## Cu (Fm-3m), (111) surface, 22.6 Å film
PBEsol results
work function Φ: 4.93 eV
experiment: work function 4.94 eV (single crystal, (111) face, clean surface)

## gray antimony (Sb)
LDA results
volume per atom: 29.7 Å³/atom
experiment: volume 29.96 Å³/atom (4 K, diffraction)

## CsCrS2 (R-3m), (11-20) surface, 7.3 Å film
PET-OMat-S (machine-learned potential) results
γ_surf: 0.23 J/m²

## Y3Sb2As (Immm)
r2SCAN results
remark: doubtful: it includes the strain energy of another functional's geometry
ΔH_f: -1.53 eV per atom

## ordered In₀.₅Ga₀.₅Se (No. 160), freestanding sheet, 2 ML
BLYP+D3(BJ) results
remark: doubtful
ionization potential: 5.39 eV

## InBP₂(112̄0) slab (No. 160), film thickness 7.4 Å
revPBE results
theoretical E_g: 0.62 eV

## AlVC2 (P63mc), N substituting for C (next to 1 Al and 3 V), 6.25% N
PBEsol+U results
remark: doubtful
total spin magnetic moment of the cell: 0.250 Bohr magnetons
maximum local spin moment: 0.104 Bohr magnetons

## monoclinic AlNbO4 (C2/m), (100) surface, 5.8 Å film
PET-MAD-S 1.6+D3(BJ) (machine-learned potential) results
γ_surf: 0.90 J/m²